Compound & Space group & System & Functional & Volume [Å³/atom] & observed \\
\hline
hexagonal Au5Cd & P-62m & - & r²SCAN & 17.9 & - \\
hexagonal LaZrCu2Ga2 & P-6m2 & - & r²SCAN & 19.3 & - \\
monoclinic Al3Bi2SbO6 & C2/m & - & GGA-PBEsol & 13.4 & - \\
Cd4HgSeTe4 & I-4 & +1.2% uniaxial strain along [110] & r²SCAN & 34.0 & - \\
SiO2 & Pnma & - & MACE-MPA-0+D3(BJ) (machine-learned potential) & 8.5 & SiO2 (P3121): volume = 12.58 Å³/atom (diffraction) \\
hexagonal NaBeSb & P6_3/mmc & - & r2SCAN+D3(BJ) & 22.4 & volume = 23.10 Å³/atom (diffraction) \\
monoclinic Tl2InH3F6 & C2/m & - & DFT-LDA & 17.9 & - \\
orthorhombic BeCdSeTe & Pmm2 & +0.5% uniaxial strain along [001] & r²SCAN & 25.5 & - \\
tetragonal Pd2Ni4ZnCd5 & I4/mmm & - & SevenNet-0 (machine-learned potential) & 15.4 & - \\
monoclinic Y4In3GaSe2 & Pm & +2.4% uniaxial strain along [010] & r2SCAN+SOC & 25.3 & - \\
monoclinic Y2La2ON3 & Pm & - & r²SCAN & 16.2 & - \\
tetragonal In4P2BiSb & P-4m2 & - & r²SCAN & 31.0 & - \\
Ti3NbPt2 & P4/mmm & - & r²SCAN & 16.1 & - \\
rhombohedral Al5P3NSb & R3m & - & PET-OMat-S (machine-learned potential) & 20.2 & - \\
Be2Zr & P6/mmm & - & PET-MAD-S 1.6 (machine-learned potential) & 13.7 & - \\
ZrSc7Sb4 & I-42m & - & r²SCAN & 23.2 & - \\
orthorhombic SnGeO4 & Cmmm & - & rigid-ion Morse (force field) & 10.6 & - \\
B2 MgO & - & - & rigid-ion Morse (force field) & 9.0 & MgO (Fm-3m): volume = 9.28 Å³/atom (77 K, diffraction) \\
rhombohedral SnGePAs & R3m & - & r2SCAN+SOC & 25.0 & - \\
Cs3Au2Br & Immm & at 3 GPa & vdW-DF3-opt2 & 37.1 & - \\
tetragonal Al5P4As & I-4m2 & -1.2% uniaxial strain along [100] & MS-B86bl & 21.2 & - \\
tetragonal LuRu2P2 & I4/mmm & - & GGA-PBEsol & 14.9 & - \\
MgSc2SnO6 & R3 & - & DFT-LDA & 11.1 & - \\
tetragonal Hf4AgCu & P4/mmm & - & SevenNet-0 (machine-learned potential) & 19.8 & - \\